First-principles data

- Mg5Zn2O7 (I4/mmm): rigid-ion Morse (force field) (remark: without LO-TO splitting) highest optical phonon frequency at Γ 697 1/cm
- V5Ni (Cmmm), using the V5Pt cell parameters: HSE06 (remark: without LO-TO splitting) highest optical phonon frequency at Γ 284 1/cm
- AlIn3GeO8 (Cm): r2SCAN V/N 12 Å³ per atom
- BaCaCO3F2 (P63/mmc): PBEsol aggregate shear-wave velocity VS 2.836 km/s, Debye temperature (elastic) 397.5 K
- Sc2YN3 (Immm): HSE06 calculated band gap Eg 0.9 eV
- YAgSe2 (P2/m), using the YAgS2 cell parameters: DD-RSH-CAM+SOC calculated band gap Eg 2.0 eV
- Al4NAs2Sb (I-4): rev-vdW-DF2 (remark: doubtful: the gap is so narrow that the bands may be crossed or inverted) calculated minimum direct band gap 0.196 eV
- InGa3AsSb3 (P3m1), on the lattice of InGa3PSb3: r2SCAN (remark: without LO-TO splitting) highest optical phonon frequency at Γ 252 1/cm
- Al3InSe4 (Pm-3m): r2SCAN+SOC E_f -0.4 eV per atom
- Cu2TlBSe4 (I-4): mBJ (remark: doubtful) conduction-band effective mass 0.11 m₀
- BeCd3O4 (I-42m): LDA (remark: doubtful) direction-averaged hole mass mh (harmonic mean) 1.486 m₀
- Sc2SbAsO6 (R3m): PET-OMat-S+D3(BJ) (machine-learned potential) V/N 15 Å³ per atom
- Ta2V2WCr (P4mm): HSE12 V/N 15 Å³ per atom
- Li6OTe2 (P-3m1): mBJ direction-averaged hole mass mh (harmonic mean) 0.558 m₀
- Mo4GeSi7 (Pmm2): r2SCAN intrinsic resistivity at 300 K 17 micro-ohm cm
- W2Mo2Ru3Pt (Cmm2): OFR2 (remark: doubtful: it includes the strain energy of another functional's geometry) E_f 0.0 eV per atom
- Na3LiSe2 (P-4m2): BEEF-vdW conduction-band effective mass 0.26 m₀
- LiLu2RuO6 (P21/c), uniaxial strain ε = -1.6% along [010]: HSE06 unit-cell parameter a 5.212 angstrom, b-axis lattice constant 5.481 angstrom, c 9.142 angstrom, ρ_calc 8.408 g/cm^3, mean nearest-neighbour (NN) spacing 1.994 angstrom, shortest Lu–neighbor distance in the first coordination shell 2.182 angstrom
- ScAuGe (P63mc), uniaxial strain ε = +0.5% along [11-20]: PBEsol V/N 18 Å³ per atom [experiment: unstrained ScAuGe (P63mc): volume = 18.34 Å³/atom (diffraction)]
- In2PbBi2 (C2/m): HSE06 (remark: doubtful) E_f 0.0 eV per atom
- Sc3InYN5 (Imm2): TASK conduction-band effective mass 0.37 m₀
- Ba2ZrPbO6 (Fm-3m), uniaxial strain ε = +1% along [111]: PBEsol strain energy per atom 0.845 meV/atom, uniaxial stress σ (positive in tension) 1.795 GPa
- NiAs-type MgSe, under biaxial strain of +1% in the (0001) plane: HSE12 calculated minimum direct band gap 3.606 eV [experiment: unstrained MgSe (zinc blende, F-43m): band gap = 4.05 eV (300 K)]
- RuPt2RhAl2 (P-4m2): LDA near-Fermi-level density of states (DOS, window half-width ≈ 0.2 eV) 1.104 states/eV per atom